Simulation summary

DFT (PBEsol) run on ordered Cd0.25Zn0.75O in No. 8 finished: unit-cell edge length a = 12.19 Å, unit-cell parameter b = 3.310 Å, length of lattice vector c = 5.766 Å, ρ = 6.010 g/cm^3, mean NN distance = 1.996 Å, lattice parameter β (conventional cell) = 117.7 °
DFT (LDA) run on ordered InTe0.5Se0.5 in No. 156, free-standing 2D crystal, 3-layer (remark: doubtful) finished: IP = 5.54 eV
DFT (PBEsol) run on A15 Mo3Os in Pm-3n, Co substituting for Os, 1 in 8 finished: electronic DOS in a window of about ±0.4 eV centered on the Fermi energy = 0.993 states/eV per atom, spin polarization near the Fermi level = -0.70 %, total spin moment ms of the cell = 0.599 μ_B, highest spin moment of any atom = 0.471 μ_B
HSE06@PBE run on YLa3O6 in No. 156, neutral vacant O site (Va_O) (site 5 of 6), 30-atom simulation cell finished: computed largest eigenvalue gap in the neighborhood of the Fermi level = 3.760 eV, computed energy gap between occupied and unoccupied states = 1.665 eV
DFT (PBE) run on AlCuCo(100) slab in No. 107, 5.7 Å slab finished: electronic DOS in a window of about ±0.2 eV centered on the Fermi energy = 1.029 states/eV per atom
PET-MAD-S 1.6 (machine-learned potential) run on ThPdSn in F-43m, La substituting for Th, 1 in 8 finished: ΔE_sub = 0.02 eV
DFT (PBE) run on PtPdTe2Se2 in Pm, neutral Se-on-Pd antisite, 24-atom cell finished: electronic DOS in a window of about ±0.4 eV centered on the Fermi energy = 0.374 states/eV per atom
r2SCANh run on SbSeI in No. 62, Br on the I site (Br_I), 1 in every 8 substituted finished: computed largest eigenvalue gap in the neighborhood of the Fermi level = 2.004 eV, computed energy gap between occupied and unoccupied states = 2.004 eV [lab value: undoped SbSeI (Pnma): band gap 1.7 eV (powder, diffuse reflectance)]
DFT (PBE) run on NdKO2 in No. 166 finished: highest spin moment of any atom = 2.829 μ_B
DFT (PBE) run on ordered In0.5Al0.5N in No. 122, neutral vacant N site (Va_N), 32-atom simulation cell finished: largest host-atom relaxation distance = 0.226 Å
SevenNet-0 (machine-learned potential) run on NbSSe in No. 164, W on the Nb site (W_Nb), 1 in every 8 substituted (remark: doubtful: it includes the strain energy of another functional's geometry) finished: ΔE_sub = 0.63 eV
PW91 run on Ge3Si2C3(11-20) slab in No. 156, 8.2 Å slab finished: electronic DOS in a window of about ±0.2 eV centered on the Fermi energy = 0.255 states/eV per atom